{"formula": "GdLu₃O₆", "sg": "#146", "case": "temperature: 300", "xc": "DFT-r2SCAN", "remark": "without scattering by spins", "lattice thermal conductivity in its best direction at 300 K by the Boltzmann equation in r2SCAN [W/(m K)]": 11.83, "mean lattice thermal conductivity with one isotope of each element at 300 K by the Boltzmann equation in r2SCAN [W/(m K)]": 11.50, "lattice thermal conductivity along a at 300 K by the Boltzmann equation in r2SCAN [W/(m K)]": 11.83, "lattice thermal conductivity along b at 300 K by the Boltzmann equation in r2SCAN [W/(m K)]": 11.83, "lattice thermal conductivity along c at 300 K by the Boltzmann equation in r2SCAN [W/(m K)]": 10.78}
{"formula": "Cu2Se", "sg": "P-1", "xc": "DFT-HSE06", "theoretical least direct gap [eV]": 0.82, "measured": "Cu2Se (fluorite, Fm-3m): band gap 1.2 eV (300 K, direct, uncertain)"}
{"formula": "LiCa₃C₂₀", "sg": "#47", "xc": "DFT-r2SCAN", "magnetic moment [μB per atom]": 0.00}
{"formula": "SiB2O5", "sg": "P212121", "xc": "DFT-r2SCAN", "density [g/cm³]": 2.78, "energy above competing phases [meV/atom]": 82, "cohesive energy [eV/atom]": 6.51}
{"formula": "GaSiO2N", "sg": "C2/m", "case": "temperature: 300, bands: hse06, carriers: electrons, doping: 19", "xc": "perturbation theory (r2SCAN)", "electronic permittivity, as AMSET was given it": 4.0}
{"formula": "MgAs₂O₆", "sg": "#136", "xc": "DFT-HSE06", "magnetic moment [μB per atom]": 0.00}
{"formula": "Cs₂Cd₃GeSe₆", "sg": "#15", "case": "temperature: 300", "xc": "Boltzmann equation in PET-MAD, on a structure that the potential relaxed and DFT didn't", "mean lattice thermal conductivity at 300 K by the Boltzmann equation in a learned potential [W/(m K)]": 0.39, "lattice thermal conductivity in its best direction at 300 K by the Boltzmann equation in a learned potential [W/(m K)]": 0.45, "lattice thermal conductivity in its worst direction at 300 K by the Boltzmann equation in a learned potential [W/(m K)]": 0.27, "ratio of the best direction's lattice thermal conductivity to the worst's at 300 K by the Boltzmann equation in a learned potential": 1.66, "mean lattice thermal conductivity with one isotope of each element at 300 K by the Boltzmann equation in a learned potential [W/(m K)]": 0.40, "mean width of the phonons, as a share of their frequency, at 300 K by the Boltzmann equation in a learned potential [%]": 4.83}
{"formula": "MnSiN₂ (manganese silicon nitride)", "sg": "#122", "xc": "DFT-HSE06", "theoretical band gap [eV]": 3.44, "measured": "MnSiN2 (Pna21): band gap 3.5 eV (powder, diffuse reflectance)"}